Calculated properties

Compound  Space group  Case  Functional  Volume [Å³/atom]  measured
V3Os5Si  P-6  -  DFT-r2SCAN  13.7  -
LiZr2Sb3  P-4m2  -  DFT-r2SCAN  23.0  -
Tl2MgO4  Fd-3m  -  DFT-r2SCAN  14.0  -
Ca2UF7  Immm  -  DFT-r2SCAN  13.3  -
zirconium(I) chloride  R-3m  -  DFT-PBE  25.7  volume = 22.37 Å³/atom (diffraction)
Li2NiN  P6/mmm  -  DFT-r2SCAN  10.7  -
AcNbO4  Cmc21  -  DFT-HSE06  14.1  -
Be3MnO4  P-43m  -  r2SCAN+U  8.4  -
KIr2P2  I4/mmm  -  DFT-r2SCAN  20.2  -
La2CuAgSb4  P-4m2  -  DFT-r2SCAN  26.1  -
titanous chloride  C2/m  -  r2SCAN+U+rVV10  24.1  volume = 23.39 Å³/atom (diffraction)
Ca2FeTaO6  R3  -  r2SCAN+U  11.9  -
NaCo2Se2  P-3m1  -  DFT-r2SCAN  19.4  -
Ba2FeRuO6  R3m  -  DFT-r2SCAN  13.3  -
C15 NpOs2  -  -  DFT-r2SCAN  18.0  volume = 17.78 Å³/atom (diffraction)
CoTeSe  P2/m  -  DFT-r2SCAN  19.9  -
Y3Mg13  Im-3m  -  DFT-PBE  24.9  -
lithium nickel dioxide  C2/m  -  r2SCAN+U  8.4  -
Cs3SnF5  Amm2  -  DFT-r2SCAN  25.9  -
Cs2VI6  I4/mmm  -  r2SCAN+rVV10  40.5  -
rubidium trichlorostannate  P63mc  no spin  DFT-r2SCAN  53.0  -
LiB4AsS3  Pm  no spin  DFT-r2SCAN  15.1  -
Cu3NbS4  I222  -  r2SCAN+rVV10  18.9  Cu3NbS4 (P-43m): volume = 20.80 Å³/atom (294 K, diffraction)
GdBiThO2  Cmce  -  DFT-r2SCAN  20.7  -